First-principles data

| crystal | symmetry | system | method | remark | V/N [Å3/atom] | experiment |
|---|---|---|---|---|---|---|
| Ca₃Sr₃SeTeS₄ | C2 | 2/2 superlattice | PBEsol | - | 27 | - |
| ordered CdSe<sub>0.5</sub>S<sub>0.5</sub> | P3m1 | periodic 1/1 multilayer | HSE06 | - | 27 | - |
| HfWSi | Pnma | - | PET-OMat-S (machine-learned potential) | - | 17 | - |
| Ta3Nb3Zn2 | R-3 | 2 + 2 superlattice | SevenNet-0 (machine-learned potential) | - | 17 | - |
| VIr2 | C2/m | - | PET-OMAD-S (machine-learned potential) | - | 14 | - |
| BiInAsP | R3m | 2 + 2 superlattice | PET-OMAD-S (machine-learned potential) | - | 23 | - |
| Cs<sub>4</sub>Cd<sub>4</sub>P<sub>2</sub>BiSb | P4mm | periodic 2/2 multilayer | PBEsol | - | 32 | - |
| BaLa2Fe | R3m | - | MACE-MPA-0 (machine-learned potential) | - | 36 | - |
| Yb<sub>2</sub>PdPtSb<sub>2</sub> | P-4m2 | periodic 1/1 multilayer | HISS | - | 24 | - |
| HfNb<sub>2</sub> | Cmcm | - | HISS | - | 20 | - |
| ordered SrGe<sub>0.25</sub>Si<sub>0.75</sub> | Pmm2 | - | r2SCAN | - | 28 | - |
| MgZrCo<sub>2</sub>Ni<sub>2</sub> | P-4m2 | periodic 2/2 multilayer | rVV10 | - | 14 | - |
| AgInSeS | Pm | periodic 1/1 multilayer | r2SCAN | - | 26 | - |
| wurtzite GeC | - | - | r2SCAN | - | 12 | - |
| ordered Ba<sub>0.5</sub>Sr<sub>0.5</sub>MgCoGa<sub>2</sub> | P4/mmm | periodic 1/1 multilayer | r2SCAN | - | 21 | - |
| Fe<sub>3</sub>CoPt<sub>2</sub> | P2/m | - | PET-OMat-S (machine-learned potential) | - | 13 | - |
| Ga<sub>2</sub>BiAs | P-4m2 | - | PET-MAD-S 1.6 (machine-learned potential) | - | 27 | - |
| MnSeS | P3m1 | periodic 1/1 multilayer | LDA | - | 16 | - |
| Hf<sub>2</sub>TaWSi<sub>2</sub> | P2<sub>1</sub>/m | periodic 4/4 multilayer | PBEsol | - | 17 | - |
| CuPtAl3 | P2/m | 1 + 1 superlattice | EAM (force field) | doubtful: it relaxed to a cell whose proportions differ from the given one's by over 8% | 16 | - |
| FeCo2Pt2Pd3 | I4mm | 1 + 1 superlattice | MACE-MPA-0 (machine-learned potential) | - | 14 | - |
| CaMnO<sub>2</sub> | Pmmm | periodic 3/3 multilayer | SevenNet-0 (machine-learned potential) | - | 13 | - |
| Li<sub>2</sub>AuSb | F-43m | - | LDA | - | 17 | volume = 16.71 Å³/atom (diffraction) |
| ordered Hf<sub>0.5</sub>Ti<sub>0.5</sub>Ir | P4/mmm | periodic 1/1 multilayer | optB88-vdW | - | 16 | - |
| Y<sub>3</sub>PSbAs | Pmmn | periodic 2/2 multilayer | PET-OMAD-S (machine-learned potential) | - | 25 | - |
| Hf3Ti3Au2 | Pmma | 2 + 2 superlattice | PBEsol | - | 18 | - |
| ordered Al<sub>0.25</sub>In<sub>0.25</sub>Ga<sub>0.5</sub>As | Pm | periodic 1/1 multilayer | HSE06 | - | 24 | - |
| CsNaZn2As2 | P4mm | - | PBEsol | - | 25 | - |
| Zr<sub>3</sub>AlB | Pm-3m | - | PBEsol | - | 19 | - |
| Ta<sub>4</sub>W<sub>2</sub>TiAl | P4/mmm | periodic 1/1 multilayer | MS-B86bl | - | 17 | - |
| AgGa<sub>3</sub>AsPSe<sub>2</sub> | Pmm2 | periodic 1/1 multilayer | r2SCAN | - | 23 | - |
| TiNb2Mo3 | Cmmm | - | r2SCAN | - | 16 | - |